LDA run on HgI (dimercury diiodide) (space group P63mc), under 0.5 GPa pressure finished: cell volume per atom = 31.9 Å3/atom; vs lab value: HgI (I4/mmm) at ambient pressure: volume 35.39 Å³/atom (diffraction)
HSE06 run on LaHgGa (space group P63/mmc) finished: lowest zone-centre optic mode frequency (negative when imaginary) = -148.3 cm^-1
MS-PBEl run on LaPt4CuGa2 (space group C2/m) (remark: doubtful: it includes the strain energy of another functional's geometry) finished: E_f = -0.74 eV atom⁻¹
SevenNet-l3i5 (machine-learned potential) run on CdSiP2 (cadmium silicon diphosphide) (space group P-4m2) finished: E_f = -0.18 eV atom⁻¹; vs lab value: CdSiP2 (I-42d): formation enthalpy -108.8 kJ/mol
r2SCAN run on Cs3ReO4 (space group Imm2) finished: hole effective mass (harmonic mean over directions) = 3.075 mₑ
SCAN run on NiIn5 (space group I4/mcm) finished: calculated band gap = 0.00 eV
HSE06 run on SrRuFeP2 (space group I-4m2) (remark: doubtful: it includes the strain energy of another functional's geometry) finished: E_f = -0.66 eV atom⁻¹
HSE06 run on RbCN (space group Pmmn) finished: calculated band gap = 6.92 eV